DFT results

CoPtPdSi3 (space group P4mm) was studied in LDA, where its electronic density of states near the Fermi level (within about 0.2 eV) equals 0.504 states/eV per atom. Within PBEsol, RuRhCo6 (space group Pmm2, orthorhombic) (+1% biaxial strain in the (001) plane) is found to have an electronic density of states near the Fermi level (within about 0.2 eV) of 1.146 states/eV per atom, a spin polarisation of the electronic states near the Fermi level of -12.55 %, a maximum site-projected spin moment of 1.652 Bohr magnetons and an average of the two in-plane principal stresses (tension taken as positive) of 4.373 GPa. TiZn2Al5 (space group C2/m, monoclinic) (-1% biaxial strain in the (010) plane) was studied in r²SCAN, where its electronic density of states near the Fermi level (within about 0.2 eV) equals 0.308 states/eV per atom, its E_strain equals 1.998 meV atom⁻¹ and its average of the two in-plane principal stresses (tension taken as positive) equals -2.054 GPa. FeS (iron monosulfide) (space group P6_3/mmc, hexagonal) (on the lattice of VS) was studied in r²SCAN+rVV10, where its electronic density of states near the Fermi level (within about 0.2 eV) equals 0.828 states/eV per atom, its Fermi-surface average of vF equals 3.107 10⁵ m/s, its spin polarisation of the electronic states near the Fermi level equals -19.11 % and its maximum site-projected spin moment equals 3.129 Bohr magnetons. As measured, unstrained FeS (NiAs type, P63/mmc) has an ordered moment of 4 μB (for Fe). Within rev-vdW-DF2, PtMo2Se2Te4 (space group P-6m2, hexagonal) (-2% biaxial strain in the (0001) plane) is found to have an electronic density of states near the Fermi level (within about 0.2 eV) of 0.398 states/eV per atom, an E_strain of 8.588 meV atom⁻¹ and an average of the two in-plane principal stresses (tension taken as positive) of -2.698 GPa. Within HSE06, Mn6ZnSn (space group P-6m2, hexagonal) (on the lattice of Mn6ZnGe) is found to have an electronic density of states near the Fermi level (within about 0.2 eV) of 0.447 states/eV per atom, a spin polarisation of the electronic states near the Fermi level of -58.55 % and a maximum site-projected spin moment of 3.362 Bohr magnetons. Within vdW-DF-C09, ZnNbF6 (space group Fm-3m, cubic) (-1.5% biaxial strain in the (001) plane) (remark: doubtful: the average over energy may be far from the value at the Fermi level itself, and can even change the other way) is found to have an electronic density of states near the Fermi level (within about 0.2 eV) of 1.792 states/eV per atom. BaRh3Ge2 (space group P6/mmm) was studied in rev-vdW-DF2 (remark: doubtful), where its electronic density of states near the Fermi level (within about 0.2 eV) equals 0.279 states/eV per atom. Within BEEF-vdW, D03 Cu3Sn is found to have an electronic density of states near the Fermi level (within about 0.2 eV) of 0.217 states/eV per atom and a Fermi-surface average of vF of 12.32 10⁵ m/s. Ni4GaSn2Sb (space group I4/mmm, tetragonal) was studied in PBEsol, where its electronic density of states near the Fermi level (within about 0.2 eV) equals 0.637 states/eV per atom. Mg3YLu2Co2Au (space group Amm2, orthorhombic) was studied in r²SCAN, where its electronic density of states near the Fermi level (within about 0.2 eV) equals 0.741 states/eV per atom. Within rev-vdW-DF2, IrHgS4 (space group P2/m, monoclinic) is found to have an electronic density of states near the Fermi level (within about 0.2 eV) of 0.449 states/eV per atom. Co4AgPd (space group P4/mmm, tetragonal) was studied in mBEEF, where its electronic density of states near the Fermi level (within about 0.2 eV) equals 0.850 states/eV per atom, its spin polarisation of the electronic states near the Fermi level equals -67.54 % and its maximum site-projected spin moment equals 1.954 Bohr magnetons. Within SOGGA11, Pd4AuCuSn2 (space group Pmmm, orthorhombic) (-3% biaxial strain in the (001) plane) is found to have an electronic density of states near the Fermi level (within about 0.2 eV) of 0.543 states/eV per atom, an E_strain of 15.57 meV atom⁻¹ and an average of the two in-plane principal stresses (tension taken as positive) of -5.253 GPa. Within r²SCAN, AsTe (space group Fm-3m) (+1.2% shear strain between [001] and [110]) is found to have an electronic density of states near the Fermi level (within about 0.2 eV) of 0.480 states/eV per atom and a Fermi-surface average of vF of 15.93 10⁵ m/s. L12 Fe3Pt (spins up-up-down) was studied in WC, where its electronic density of states near the Fermi level (within about 0.2 eV) equals 1.558 states/eV per atom, its Fermi-surface average of vF equals 2.018 10⁵ m/s, its spin polarisation of the electronic states near the Fermi level equals 35.80 %, its maximum site-projected spin moment equals 2.457 Bohr magnetons and its total energy with respect to the ferromagnetically initialised state equals 111.5 meV per Fe atom. Measurements on Fe3Pt (Cu3Au type, Pm-3m) find an ordered moment of 2.7 μB (for Fe, 4.2 K, atomically ordered). NiCuAl2 (space group Imm2) was studied in MS-B86bl, where its electronic density of states near the Fermi level (within about 0.2 eV) equals 0.388 states/eV per atom and its Fermi-surface average of vF equals 6.592 10⁵ m/s. Within PBEsol, CuGe4Se3Te2 (space group I4mm) (at 4 GPa) is found to have an electronic density of states near the Fermi level (within about 0.2 eV) of 0.345 states/eV per atom. Within N12, Zr4C2TeSe (space group P-6m2) is found to have an electronic density of states near the Fermi level (within about 0.2 eV) of 0.215 states/eV per atom. Cu4Si (space group I4/m, tetragonal) (-0.5% uniaxial strain along [110]) was studied in rVV10, where its electronic density of states near the Fermi level (within about 0.2 eV) equals 0.257 states/eV per atom. Within HSE06, Pb2HgSTe2 (space group I4/mmm, tetragonal) (at 4.5 GPa) is found to have an electronic density of states near the Fermi level (within about 0.2 eV) of 0.066 states/eV per atom. Y2Ni2Zn (space group Immm, orthorhombic) (+2.25% shear strain between [100] and [010]) was studied in r²SCAN, where its electronic density of states near the Fermi level (within about 0.2 eV) equals 0.629 states/eV per atom, its E_strain equals 1.504 meV atom⁻¹ and its τ_shear equals 1.176 GPa. Within OFR2, Ta3Ni (space group Pm-3n, cubic) (on the lattice of Ta3Ru) (remark: doubtful: the average over energy may be far from the value at the Fermi level itself, and can even change the other way) is found to have an electronic density of states near the Fermi level (within about 0.2 eV) of 0.990 states/eV per atom. Within HSEsol, Cu2Se3 (space group R-3m, rhombohedral) (on the lattice of Cu2Te3) is found to have an electronic density of states near the Fermi level (within about 0.2 eV) of 0.471 states/eV per atom. 1T-titanium(IV) telluride (space group P-3m1, trigonal) was studied in rVV10, where its electronic density of states near the Fermi level (within about 0.2 eV) equals 0.525 states/eV per atom and its Fermi-surface average of vF equals 3.718 10⁵ m/s. Within BEEF-vdW, SrHg2InBi (space group C2/m, monoclinic) (remark: doubtful) is found to have an electronic density of states near the Fermi level (within about 0.2 eV) of 0.253 states/eV per atom. Within r²SCAN, PuSb (plutonium antimonide) (space group P4/mmm, tetragonal) is found to have an electronic density of states near the Fermi level (within about 0.2 eV) of 1.438 states/eV per atom, a Fermi-surface average of vF of 2.221 10⁵ m/s, a spin polarisation of the electronic states near the Fermi level of 67.75 % and a maximum site-projected spin moment of 5.428 Bohr magnetons. As measured, PuSb (Fm-3m) has an ordered moment of 0.75 μB (single crystal, for Pu, neutron diffraction). Within LDA, MgZr3Ir2NiIn2 (space group Amm2, orthorhombic) is found to have an electronic density of states near the Fermi level (within about 0.2 eV) of 0.625 states/eV per atom. SnSe2 (stannic selenide) (space group R-3m, rhombohedral) (+3% uniaxial strain along [11-20]) was studied in vdW-DF-cx, where its electronic density of states near the Fermi level (within about 0.2 eV) equals 0.168 states/eV per atom, its Fermi-surface average of vF equals 2.589 10⁵ m/s, its E_strain equals 5.952 meV atom⁻¹ and its σ_uniaxial (tensile > 0) equals 2.256 GPa. Within HSE06, Ba3C (space group Cmme) is found to have an electronic density of states near the Fermi level (within about 0.2 eV) of 1.186 states/eV per atom. Within r²SCAN, WRuNi2Ge2 (space group P4mm, tetragonal) is found to have an electronic density of states near the Fermi level (within about 0.2 eV) of 0.685 states/eV per atom, a spin polarisation of the electronic states near the Fermi level of -28.49 % and a maximum site-projected spin moment of 0.900 Bohr magnetons. Within r²SCAN+rVV10, SnPt2SSe5 (space group P3m1, trigonal) (+3% biaxial strain in the (0001) plane) is found to have an electronic density of states near the Fermi level (within about 0.2 eV) of 0.125 states/eV per atom.